Calculated properties

- Li4H4SeSO10 (P1): PBE+D3(BJ) V/N 10.6 A^3/atom
- Ag₂PtH₂ (C2/m): PET-OMat-S (machine-learned potential) V/N 12.2 A^3/atom
- InSc₂Y₂N₅ (C2/m): PBEsol V/N 12.7 A^3/atom
- FeMn₃La₄Si₄ (I4̄2m): PET-OMat-S (machine-learned potential) V/N 20.8 A^3/atom
- InCuF₄ (C2/m): rev-vdW-DF2 V/N 14.3 A^3/atom
- Sn₂RbKO₃ (R3̄m): MACE-MPA-0 (machine-learned potential) V/N 24.5 A^3/atom
- HfSnO4 (P21/m): PBEsol (remark: doubtful: it relaxed to a cell whose proportions differ from the given one's by over 8%) V/N 11.4 A^3/atom
- caesium dihydrogen arsenate (CsH₂AsO₄) (P2₁/m): MACE-MPA-0 (machine-learned potential) V/N 16.7 A^3/atom; vs experiment: CsH2AsO4 (Fdd2): volume 15.72 Å³/atom (diffraction)
- 1T-platinum ditelluride: PBE V/N 25.7 A^3/atom; vs experiment: volume 24.43 Å³/atom (diffraction)
- Al₆As₅P (Cm): GFN1-xTB (tight binding) V/N 21.6 A^3/atom
- Bi4SeS3I4 (Pm): PBEsol V/N 30.4 A^3/atom
- Ge₈S₄Te₃Se (Cm): rev-vdW-DF2 V/N 24.2 A^3/atom